Simulation summary

PbMn2O6 [P-31m]
functional: HSE06 hybrid DFT
remark: the magnetic order is undecided
maximum local moment m_max: 2.54 μ_B
volume magnetization μ0M: 0.00 T

monoclinic CuTi₂O₂(PO₄)₂ [P2₁/c]
functional: r²SCAN+U
IIR of the most intense line: 3424 km/mol per formula unit
total IR intensity per unit volume: 119.43 km/mol per Å³
IR intensity ratio I_max/ΣI: 17 %
frequency of the highest optical mode at q = 0 neglecting LO–TO splitting: 1137 1/cm

YMo2Fe5Co5 [P-1]
functional: phonons alone in PBEsol, with the spins held in order, at 300 K
electron mean free path due to electron-phonon scattering at room temperature: 2.9 nm
electron-phonon resistivity ρe-ph at room temperature: 67.85 μΩ cm

α-AlAsO₄
functional: r2SCAN meta-GGA
incompressibility: 35 GPa
experiment: bulk modulus 36 GPa (low-quartz type, single crystal, single-crystal X-ray diffraction in diamond-anvil cell)

Pt3Bi2S2 [I213]
functional: r²SCAN+rVV10
computed energy band gap: 0.00 eV

tetragonal LiSc₃O₄ [I4/mmm], (101) surface plane
functional: r2SCAN meta-GGA
surface energy: 1.48 J m-2

rhombohedral ZnGaAsS [R3m]
functional: the Bethe-Salpeter equation for an X-ray absorption spectrum (on r²SCAN's bands)
BSE absorption cross-section at the first S K-edge peak: 0.32 Mb

trigonal LiZr₃Te₆ [P3̄m1]
functional: Ziman's formula (on r²SCAN's electron-phonon coupling, with PBEsol's spin-orbit correction)
temperature coefficient of the phonon-limited resistivity at room temperature (r2SCAN, with any spin-orbit correction): 0.343 % per K

cubic TaFe₄Ir [F4̄3m]
functional: r2SCAN meta-GGA
mass per unit volume: 12.80 g/cm3
formation energy with respect to competing phases: 63 meV per atom
E_coh: 5.78 eV atom⁻¹
Fermi-level density of states: 1.06 per eV per atom

trigonal Mg₂ZnP₂ [P3m1]
functional: ensemble Monte Carlo (on r²SCAN's valleys corrected by HSE06)
remark: with couplings borrowed from higher states
percentage fall in electron velocity from its maximum on doubling the field: 20 %
peak electron drift velocity: 1.193 10⁷ cm/s
electric field to reach 90% of the maximum electron drift velocity: 91 kV/cm
μe along the field (Monte Carlo): 200 cm² V⁻¹ s⁻¹
field E_peak of maximum electron drift velocity: 140 kV/cm
ensemble-averaged electron energy at a field strength of 100 kV/cm: 0.112 eV

rhombohedral MgIn₂N₂ [R3̄m]
functional: HSE06 hybrid DFT
computed Eg^dir: 1.19 eV

Sr2Hf7O16 [R-3]
functional: HSE06 hybrid DFT
net magnetization: 0.00 Bohr magnetons per atom